GFN1-xTB (tight binding) run on SiGe [P-6m2], -0.75% biaxial strain in the (10-10) plane (remark: doubtful: the gap is so narrow that the bands may be crossed or inverted) finished: calculated smallest direct gap = 0.971 eV
DFT-PBEsol run on 15R-ZnS [R3m] finished: calculated smallest direct gap = 2.113 eV; vs expt.: ZnS (zincblende, F-43m): band gap = 3.68 eV (300 K)
B3PW91 run on Y2HfN2S2 [I4/mmm] finished: calculated smallest direct gap = 2.052 eV
DFT-HSE06 run on SnHg2Zn2Se5 [R3m] finished: calculated smallest direct gap = 0.562 eV
DFT-r2SCAN run on CdGeO3 [R-3c] finished: calculated smallest direct gap = 1.786 eV
HSE06+D3(BJ) run on C5H5Cl3Ti [P2_1/m] finished: calculated smallest direct gap = 3.828 eV
DFT-r2SCAN run on Ga4AlInN6 [R3] finished: calculated smallest direct gap = 2.156 eV
DFT-PBEsol run on BaCaCdSb2 [Cmc2_1], ε = +3% along [100], all other strain components zero (remark: doubtful: the gap is so narrow that the bands may be crossed or inverted) finished: calculated smallest direct gap = 0.285 eV
HSE06+D3 run on MoSe2 [P-6m2], at 0.5 GPa finished: calculated smallest direct gap = 2.026 eV, median energy of the optical transitions = 4.836 eV; vs expt.: MoSe2 (P63/mmc) at ambient pressure: smallest direct gap = 1.54 eV (spectroscopic ellipsometry)
GW (G0W0 from PBE) run on K2GeF6 [P-3m1] finished: calculated smallest direct gap = 10.52 eV
DFT-PBEsol run on Ga2O3 [Pnma], on the lattice of Sc2O3 finished: calculated smallest direct gap = 1.023 eV; vs expt.: unstrained Ga2O3 (β, C2/m): smallest direct gap = 4.9 eV (ARPES)
evGW@r2SCAN run on In6P4SbAs [C222] finished: calculated smallest direct gap = 0.704 eV
DFT-PBEsol run on RbIF [I4/mmm], lattice parameters set to CsIF values finished: calculated smallest direct gap = 1.690 eV
DFT (LDA) run on Ga7N2P5 [I-4m2], ε = +2.25% along [001], all other strain components zero finished: calculated smallest direct gap = 0.254 eV
DFT-r2SCAN run on Sc2In2P3F3 [C2], +3% uniaxial strain parallel to [010] finished: calculated smallest direct gap = 0.918 eV
mBEEF run on C5FeO5 [C2/c], at 1.5 GPa finished: calculated smallest direct gap = 3.777 eV